Au₃Co (Pm3̄m) was studied in PBEsol (remark: not the ground state; doubtful: it includes the strain energy of another functional's geometry), where its mixing energy relative to Au and Co in the Fm3̄m structure equals 362.4 meV atom⁻¹.
Au₂BaO₄ (I4₁/a) was studied in PBE, where its volume per atom equals 16.0 Å³ per atom. In the lab, it shows a volume of 15.14 Å³/atom (diffraction).
Within PBE+D3(BJ), a two-dimensional (2D) nanosheet of ordered SnSe₀.₇₅S₁.₂₅ (Cm) (2-layer) is found to have a cleavage energy of 0.35 J/m2.
The (112̄0) surface plane of delafossite InCuO₂ (d_slab = 6.7 Å) was studied in PBE+D3, where its valence band maximum below the vacuum level equals 4.70 eV.
Within r2SCAN+rVV10, Nb₂Si₃C₅ (Imm2) is found to have a theoretical band gap Eg of 0.00 eV.
Within PET-OMat-S (machine-learned potential), antimony at the tellurium position (Sb(Te)) in ReMoS₃Te (P3m1) (1 out of 4) (remark: doubtful: it includes the strain energy of another functional's geometry) is found to have a substitution energy of -0.22 eV.
Within PBE, ordered Hf₀.₂Ti₀.₈N (Immm) (remark: doubtful: it includes the strain energy of another functional's geometry) is found to have an enthalpy of formation of -1.72 eV per atom.
The (112̄0) surface plane of α-NaFeO2-type BiKS₂ (d_slab = 8.3 Å) was studied in HSE06@PBE, where its valence band maximum below the vacuum level equals 4.98 eV.
The (110) surface of LaSO (Cmce) (10.7 Å film) was studied in r2SCAN, where its average nearest-neighbor distance equals 2.217 angstrom, its film thickness (nucleus to nucleus) equals 9.960 angstrom and its separation of the closest pair of atoms equals 2.090 angstrom.
A (112̄0)-oriented film of BaSi₂ (thickness ≈ 10 Å) was studied in PBE, where its N(E) within ~0.2 eV of EF equals 0.315 states/eV per atom.
Within PBE, a two-dimensional (2D) nanosheet of BiSbSe₃ (R3m) (number of layers: 1) (remark: doubtful: it includes the strain energy of another functional's geometry) is found to have a cleavage energy of -0.05 J/m2.
ordered RuP₀.₅As₀.₅ (Pmc2₁) was studied in vdW-DF-cx, where its theoretical band gap Eg equals 0.00 eV.